r²SCAN run on Ga₁₂PtLa₄ (space group Im3̄m) finished: heat of formation = -0.66 eV/atom
r2SCAN+rVV10 run on bismoclite (BiOCl) finished: heat of formation = -1.50 eV/atom [experiment: formation enthalpy = -87.3 kcal/mol (298 K)]
r2SCAN+rVV10 run on HgTe (space group Pa3̄) finished: heat of formation = -0.12 eV/atom [experiment: HgTe (F-43m): formation enthalpy = -7.6 kcal/mol (298 K)]
r²SCAN run on ordered Hf₀.₅Ti₀.₅O₂ (space group I4₁/amd) finished: heat of formation = -3.46 eV/atom [experiment: HfTiO4 (orthorhombic alpha-PbO2 type, disordered, Pbcn): formation enthalpy = -2034 kJ/mol (powder, 298 K, oxide-melt solution calorimetry with tabulated oxide enthalpies)]
r2SCAN+rVV10 run on RuAsTe (space group P2₁/c) finished: heat of formation = -0.36 eV/atom
HSEsol run on LaP (space group P6₃/mmc) finished: heat of formation = -1.73 eV/atom [experiment: LaP (NaCl type, Fm-3m): formation enthalpy = -72.2 kcal/mol, or -1.57 eV/atom]
r²SCAN run on Si₃O₆At (space group C2/m) finished: heat of formation = -2.68 eV/atom
r²SCAN run on Sr₅Ge₂N₆ (space group C2/m) finished: heat of formation = -0.77 eV/atom